Computed values

crystal & space group & case & experimental value & method & remark & result \\
\hline
LiW₃Si₆ & #129 & (001) facet & - & r2SCAN+rVV10 & - & specific surface energy 0.52 J m-2 \\
Ca₄NiO₆ & #167 & (11-20) facet, nonmagnetic calculation & - & r²SCAN & - & specific surface energy 1.10 J m-2 \\
Ge₄SiS₆ & #9 & - & - & r2SCAN+D4 & - & mean atomic volume 24.0 Å^3/atom \\
CaMgS₂ & #51 & - & - & HSE06 & - & calculated minimum vertical gap between the valence and conduction bands 3.85 eV \\
CsLaTe₂ & #166 & - & - & r2SCAN+rVV10 & - & net spin moment 0.00 μ_B/atom \\
Sr₃Cu₂O₆ & #139 & - & - & r²SCAN & - & net spin moment 0.00 μ_B/atom \\
α-Sr2VO4 & I4/mmm & - & bulk modulus = 135 GPa (powder, Vinet fit) & r2SCAN+U & - & K0 131 GPa \\
Ca₂AsI & #166 & - & - & r2SCAN+rVV10 & - & formation energy from the elements -1.65 eV atom⁻¹ \\
Pt₄Si₇ & #227 & - & - & PBEsol & - & net spin moment 0.00 μ_B/atom \\
Ta₃Au₄ & #139 & - & - & r²SCAN & - & K0 198 GPa \\
V₅O₉ & #2 & - & - & r²SCAN & - & formation energy from the elements -2.56 eV atom⁻¹ \\
Ba₃Nb₂O₇(O₂) & #1 & - & - & r²SCAN & - & net spin moment 0.00 μ_B/atom \\
PbCd3Ti4O12 & R-3 & - & - & r²SCAN & - & net spin moment 0.00 μ_B/atom \\
YAl₃C₃ & #194 & (20-21) facet & - & r²SCAN & may be polar & specific surface energy 1.94 J m-2 \\
KHf₁₂B₁₆Bi₇ & #156 & - & - & r2SCAN+rVV10 & - & mean atomic volume 16.2 Å^3/atom \\
Cs3SnPo3 & C2/m & - & - & r2SCAN+rVV10 & - & calculated density 5.48 g/cc; decomposition energy (negative if stable) 9 meV per atom; E_coh 2.79 eV atom⁻¹ \\
Ti₂RuAg₂ & #139 & - & - & r²SCAN & - & K0 135 GPa \\
NbGa₂Al & #139 & - & - & r²SCAN & - & mean atomic volume 15.5 Å^3/atom \\
BiAl₅Si₂Te₄ & #12 & - & - & r2SCAN+D4 & - & K0 28 GPa \\
BeAlGeN3 & P21 & - & - & HSEsol & - & calculated minimum vertical gap between the valence and conduction bands 5.31 eV; bandgap calculated with spin–orbit coupling (SOC) 5.30 eV; calculated density 4.42 g/cc; decomposition energy (negative if stable) 18 meV per atom \\
Ag₃SiO₄ & #218 & - & - & r²SCAN & the magnetic order is undecided & net spin moment 0.12 μ_B/atom \\
Ba4Zn4Ge19 & I-43m & - & Ba4Zn4Ge19 (Pm-3n): Young's modulus = 100 GPa (298 K, resonant ultrasound spectroscopy) & r²SCAN & - & shear elastic modulus 46 GPa; elastic modulus (E) 110 GPa \\
Zr8RuRh3Cu4Sn8 & P-4 & - & - & r²SCAN & - & mean atomic volume 20.6 Å^3/atom \\
Zr₃Hg₂N₂ & #166 & - & - & r²SCAN & - & net spin moment 0.00 μ_B/atom \\